With DFT-LDA, we obtain for YCuPb5 in P4/mmm a calculated bandgap of 0.00 eV.

With MS0, we obtain for BaSi2 in C2/m a N(E) within ~0.2 eV of E_F of 0.320 states/eV per atom and a relative energy vs. the P-3m1 polymorph of 88.65 meV per atom.

With r2SCAN meta-GGA, we obtain for Co3IrGe4 in Pm a volume per atom of 13.5 Å³/atom.

Calculations on Ga2NAs in R3m with AM05 yield a N(E) within ~0.2 eV of E_F of 0.125 states/eV per atom.

Calculations on TaMoAs2 in Imm2 with r2SCAN meta-GGA yield a formation energy of -0.44 eV atom⁻¹.

Calculations on WNb2C2Si in P63/mmc with HSE06 hybrid DFT yield a formation energy of -0.32 eV atom⁻¹.

With DFT (PBEsol), we obtain for Ag3In in P63/mmc (lattice parameters set to Pd3In values) a calculated bandgap of 0.00 eV.

With PET-OMat-S (machine-learned potential), we obtain for TiRuNiAl in F-43m (on the lattice of HfRuNiAl) a softest optical mode frequency at q = 0 (negative if unstable) of 150.8 cm^-1.

Calculations on Al2Te5 in I4/m with PET-OMAD-S (machine-learned potential) yield a volume per atom of 30.4 Å³/atom.

With r2SCAN meta-GGA, we obtain for MgCdZnO3 in P3m1 ([1-100] axis strained uniaxially by +0.75%) a volume per atom of 13.3 Å³/atom.

Calculations on Li2TlGaSe4 in I-4 with r2SCAN+D4 yield a CBM effective mass of 0.27 m_e.

Calculations on Cs4Na2Li2TeSe3 in Fmm2 (at 1.5 GPa) with PET-OMat-S (machine-learned potential) (remark: without LO-TO splitting) yield a highest phonon wavenumber at q = 0 (without LO–TO splitting) of 287 cm^-1.

Calculations on Zn3LaAl8 in P3m1 with DFT (PBEsol) (remark: without LO-TO splitting) yield a highest phonon wavenumber at q = 0 (without LO–TO splitting) of 444 cm^-1.

As measured, unstrained SrZnO2 (Pnma) has a volume of 13.90 Å³/atom (diffraction). With DFT (PBEsol), we obtain for SrZnO2 in R-3m (-1.2% biaxial strain in the (0001) plane) a volume per atom of 18.1 Å³/atom.

Calculations on AgCuHgSnS4 in I-4 (+1.5% biaxial strain in the (100) plane) with r2SCAN meta-GGA yield a cell parameter along the c axis of 11.31 Å, a mass per unit volume of 5.558 g/cm³, a mean distance to the closest neighbouring atom of 2.385 Å, a minimum first-shell distance around Sn of 2.443 Å, a largest Sn–ligand distance in the first coordination shell of 2.445 Å and a strain along the (100) plane normal of -2.143 %.

With HSE06 hybrid DFT, we obtain for HfPbGe2O8 in P2/m (lattice parameters set to HfSnGe2O8 values) a calculated minimum direct band gap of 2.581 eV.